Computed values

We ran r2SCAN+rVV10 on Br12 Li5 Tl3 (No. 2) and found that its net spin moment is 0.00 μB per atom.
We ran r²SCAN on Co1 Fe5 P3 (No. 40) and found that its atomic volume is 10.9 A^3/atom.
When Ag(BF4)F (C2/c) is calculated with r²SCAN, the largest local moment is 0.49 Bohr magnetons, the saturation magnetization is 0.00 T and the energy change from FM to the most stable non-FM ordering is -92 meV per magnetic atom.
We ran r²SCAN on C14 TaV₂ and found that its G is 61.7 GPa and its modulus of elasticity is 169 GPa. In experiments on TaV2 (Fd-3m), the shear modulus is 47.8 GPa (10 K, resonant ultrasound spectroscopy). In experiments on TaV2 (alloy, Im-3m), the Young's modulus is 143.8 GPa (295 K, resonant ultrasound spectroscopy).